crystal & space group & system & functional & remark & result & experiment \\
\hline
lanthanum tantalum germanide (LaTa₂Ge₂) & #139 & -1.5% (100) biaxial strain & r²SCAN & - & unit-cell edge length c 12.04 Å; calculated density 10.48 g cm⁻³; average nearest-neighbor distance ⟨dNN⟩ 2.741 Å; shortest center-to-vertex distance in the La coordination polyhedron 3.190 Å; maximum distance from La to its first-shell neighbors 3.190 Å; εzz (z normal to the (100) plane) 1.913 % & - \\
Co4Cu3 & I4/mmm & -3% uniaxial strain along [100] & GGA-PBEsol & - & unit-cell edge length c 24.86 Å; calculated density 9.457 g cm⁻³; average nearest-neighbor distance ⟨dNN⟩ 2.404 Å; shortest center-to-vertex distance in the Cu coordination polyhedron 2.428 Å; maximum distance from Cu to its first-shell neighbors 2.532 Å; avg. transverse strain εT 0.976 % & - \\
wurtzite InP & P63mc & -0.8% biaxial strain in the (10-10) plane & HSE & - & unit-cell edge length c 6.777 Å; calculated density 4.766 g cm⁻³; average nearest-neighbor distance ⟨dNN⟩ 2.543 Å; shortest center-to-vertex distance in the P coordination polyhedron 2.543 Å; maximum distance from P to its first-shell neighbors 2.549 Å; εzz (z normal to the (101̄0) plane) 0.571 % & InP (P63mc): a = 4.142, c = 6.801 Å (nanostructure, X-ray diffraction); unstrained InP (F-43m): density = 4.79 g/cm³ (300 K) \\
indium β-alumina (InAl₁₁O₁₇) & - & -1% (101̄0) biaxial strain & r²SCAN & - & unit-cell edge length c 22.63 Å; calculated density 3.713 g cm⁻³; average nearest-neighbor distance ⟨dNN⟩ 1.822 Å; shortest center-to-vertex distance in the Al coordination polyhedron 1.692 Å; maximum distance from Al to its first-shell neighbors 2.046 Å; εzz (z normal to the (101̄0) plane) 0.615 % & unstrained InAl11O17 (beta alumina, P63/mmc): a = 5.599, c = 22.9 Å (ideal formula; beta alumina normally has excess cation) \\
BaSrO2 & P-6m2 & +1% uniaxial strain along [11-20] & GGA-PBEsol & - & unit-cell edge length c 6.360 Å; calculated density 5.831 g cm⁻³; average nearest-neighbor distance ⟨dNN⟩ 2.603 Å; shortest center-to-vertex distance in the O coordination polyhedron 2.581 Å; maximum distance from O to its first-shell neighbors 2.686 Å; avg. transverse strain εT -0.286 % & - \\
In-Ga compound InGa₂ & #139 & - & r²SCAN & doubtful: the k-mesh, or the interpolation on it, may be too coarse & unit-cell edge length c 10.97 Å; calculated density 6.726 g cm⁻³; average nearest-neighbor distance ⟨dNN⟩ 2.916 Å; shortest center-to-vertex distance in the Ga coordination polyhedron 2.815 Å; maximum distance from Ga to its first-shell neighbors 3.486 Å & - \\
stannite Cu₂HgGeS₄ & #121 & +1% [100] uniaxial strain & HSE & - & unit-cell edge length c 10.56 Å; calculated density 5.425 g cm⁻³; average nearest-neighbor distance ⟨dNN⟩ 2.304 Å; shortest center-to-vertex distance in the Cu coordination polyhedron 2.330 Å; maximum distance from Cu to its first-shell neighbors 2.331 Å; avg. transverse strain εT -0.393 % & unstrained Cu2HgGeS4 (low-temperature tetragonal, I-42m): density = 5.5339 g/cm³ (calculated from X-ray cell); unstrained Cu2HgGeS4 (stannite, I-42m): a = 5.49, c = 10.55 Å (300 K) \\
iridium telluride (Ir₃Te₄) & #166 & +1.6% (112̄0) biaxial strain & r²SCAN & - & unit-cell edge length c 37.07 Å; calculated density 10.60 g cm⁻³; average nearest-neighbor distance ⟨dNN⟩ 2.627 Å; shortest center-to-vertex distance in the Te coordination polyhedron 2.667 Å; maximum distance from Te to its first-shell neighbors 2.714 Å; εzz (z normal to the (112̄0) plane) -1.318 % & - \\
Mg-Au-Ag compound MgAu₅Ag₂ & #139 & +1.5% (100) biaxial strain & r²SCAN & - & unit-cell edge length c 16.95 Å; calculated density 14.55 g cm⁻³; average nearest-neighbor distance ⟨dNN⟩ 2.873 Å; shortest center-to-vertex distance in the Ag coordination polyhedron 2.874 Å; maximum distance from Ag to its first-shell neighbors 3.005 Å; εzz (z normal to the (100) plane) -2.082 % & - \\
Sc₄BSb₂ & #139 & -1% (100) biaxial strain & r²SCAN & - & unit-cell edge length c 14.69 Å; calculated density 4.758 g cm⁻³; average nearest-neighbor distance ⟨dNN⟩ 2.471 Å; shortest center-to-vertex distance in the B coordination polyhedron 2.256 Å; maximum distance from B to its first-shell neighbors 2.329 Å; εzz (z normal to the (100) plane) 0.307 % & - \\
Ta-Mn-Pd compound Ta₂MnPd₉ & #139 & +2.4% [100] uniaxial strain & r²SCAN & not the ground state & unit-cell edge length c 23.24 Å; calculated density 12.48 g cm⁻³; average nearest-neighbor distance ⟨dNN⟩ 2.748 Å; shortest center-to-vertex distance in the Pd coordination polyhedron 2.738 Å; maximum distance from Pd to its first-shell neighbors 2.867 Å; avg. transverse strain εT -0.701 % & - \\
stannite Cu₂HgSnTe₄ & - & +1.5% (100) biaxial strain & r²SCAN & - & unit-cell edge length c 12.55 Å; calculated density 6.485 g cm⁻³; average nearest-neighbor distance ⟨dNN⟩ 2.653 Å; shortest center-to-vertex distance in the Cu coordination polyhedron 2.591 Å; maximum distance from Cu to its first-shell neighbors 2.592 Å; εzz (z normal to the (100) plane) -1.865 % & unstrained Cu2HgSnTe4 (tetragonal, I-42m): c = 12.28 Å, density = 6.7539 g/cm³ (calculated from lattice parameters, X-ray diffraction) \\
La-Co-Ga compound La₂CoGa₈ & #123 & -1% [100] uniaxial strain & r²SCAN & - & unit-cell edge length c 11.51 Å; calculated density 6.903 g cm⁻³; average nearest-neighbor distance ⟨dNN⟩ 2.801 Å; shortest center-to-vertex distance in the La coordination polyhedron 3.058 Å; maximum distance from La to its first-shell neighbors 3.471 Å; avg. transverse strain εT 0.198 % & - \\
Ta-Rh-Co compound TaRhCo₂ & #123 & -2% (100) biaxial strain & r²SCAN & - & unit-cell edge length c 3.598 Å; calculated density 13.43 g cm⁻³; average nearest-neighbor distance ⟨dNN⟩ 2.560 Å; shortest center-to-vertex distance in the Co coordination polyhedron 2.560 Å; maximum distance from Co to its first-shell neighbors 2.628 Å; εzz (z normal to the (100) plane) 1.898 % & - \\
Ge2Sb2Se5 & Cm & +1.5% uniaxial strain along [100] & r²SCAN & doubtful: the cells may differ in a second way, such as a distortion that only some of them made, so their differences needn't come from the stated change & unit-cell edge length c 9.146 Å; calculated density 5.410 g cm⁻³; average nearest-neighbor distance ⟨dNN⟩ 2.606 Å; shortest center-to-vertex distance in the Sb coordination polyhedron 2.627 Å; maximum distance from Sb to its first-shell neighbors 3.125 Å; avg. transverse strain εT -0.601 % & - \\
manganese indium tin oxide (MnIn₂SnO₆) & #146 & +3% (101̄0) biaxial strain & r²SCAN & - & unit-cell edge length c 14.92 Å; calculated density 6.462 g cm⁻³; average nearest-neighbor distance ⟨dNN⟩ 2.100 Å; shortest center-to-vertex distance in the Mn coordination polyhedron 2.107 Å; maximum distance from Mn to its first-shell neighbors 2.438 Å; εzz (z normal to the (101̄0) plane) -2.606 % & - \\